Within HSE06, PtCuPTe₂ (space group Cmc2₁, orthorhombic) is found to have a density of states within about 0.2 eV of the Fermi energy of 0.117 states/eV per atom.
K4WO5 (space group I4) was studied in SevenNet-l3i5 (machine-learned potential), where its elastic constant C11 equals 29.47 GPa, its elastic constant C12 equals 27.44 GPa, its elastic constant C13 equals 21.92 GPa, its elastic constant C33 equals 37.11 GPa and its elastic constant C44 equals 19.48 GPa.
InGa₅P₃As₃ (space group Pmm2, orthorhombic) was studied in SevenNet-0 (machine-learned potential), where its mean atomic volume equals 23.1 A^3/atom.
Within TM, Fe₂Co₃Ga (space group P3̄m1, trigonal) is found to have a density of states within about 0.4 eV of the Fermi energy of 0.411 states/eV per atom, a spin polarization near EF of -13.44 % and a largest single-site spin moment (m_max) of 2.827 Bohr magnetons.
Within vdW-DF3-opt2, H₈NC₃Cl (space group P2₁/c, monoclinic) (-1.2% uniaxial strain along [010]) is found to have a computed bandgap of 5.31 eV.
Experiment gives C14H16Ag2N6O8 (P-1) a = 8.076, b = 8.084, c = 8.808 Å (153 K, on the paper's own axes). C14H16Ag2N6O8 (space group P-1) (at 4 GPa) was studied in r²SCAN+D3(BJ), where its lattice parameter a equals 7.175 Å, its b-axis length equals 7.721 Å, its cell length c equals 8.490 Å, its volumetric mass density equals 2.628 g/cm3, its average nearest-neighbor distance equals 1.190 Å and its d_min(N–first shell) equals 1.241 Å.
NbTiMoS6 (space group P3m1) (+1% biaxial strain in the (0001) plane) was studied in vdW-DF-C09 (remark: doubtful: the average over energy may be far from the value at the Fermi level itself, and can even change the other way), where its density of states within about 0.2 eV of the Fermi energy equals 0.486 states/eV per atom.
Within OFR2, Zr₂Ti₂Si₃GeTe₄ (space group C2, monoclinic) (remark: doubtful: it includes the strain energy of another functional's geometry) is found to have an E − E(Fmm2 ordering) of -2.474 meV per atom.
Ga2Al4P3Sb3 (space group P-4m2) was studied in HSE06, where its computed bandgap equals 1.14 eV.
MnCr₂SiSe₆ (space group R3, rhombohedral) (+1% biaxial strain in the (0001) plane) was studied in MACE-MPA-0 (machine-learned potential), where its mean atomic volume equals 20.6 A^3/atom.
Ge4SeTe3 (space group Cm) was studied in GGA-PBEsol, where its ΔEf equals -0.13 eV per atom.
Within PBEsol+DMFT, Cs2CaMn2Te4 (space group C2/m) (+2.4% biaxial strain in the (010) plane, other dimensions held) is found to have a largest long-lived d-shell local moment in the paramagnetic state of 4.803 Bohr magnetons and a largest instantaneous d-electron local moment of 4.824 Bohr magnetons.